DFT results

AgTe (No. 186) | PBE | D_calc: 6.237 g cm⁻³ | mean nearest-neighbour (NN) spacing: 2.730 Å | lattice parameter a: 4.295 Å | length of lattice vector c: 7.850 Å | smallest separation between any silver atom and another atom: 2.730 Å; vs lab value: AgTe (empressite, Pnma): density = 7.51 g/cm³ (298 K)
Co2F7Na (No. 15) | PBE+U | maximum local spin moment: 3.230 Bohr magnetons
Se5SnW (No. 107) | PET-OMat-S (machine-learned potential) | formation energy per atom: 0.08 eV atom⁻¹
Al2LaO6Y (No. 121) | PBEsol | cell volume per atom: 10.4 Å3/atom
CrN3Ta2 (No. 187), at 4 GPa | LAK | calculated energy band gap: 0.00 eV
K2O3Pb (No. 36) | PBE | cell volume per atom: 19.3 Å3/atom; vs lab value: K2O3Pb (P63/mcm): volume = 15.87 Å³/atom (diffraction)
AlN4Sc3 (No. 65), +1% uniaxial strain along [001] | GW (G0W0@PBE) | calculated energy band gap: 1.00 eV
OSV (No. 31) | vdW-DF | magnetization M: 0.27 μB/atom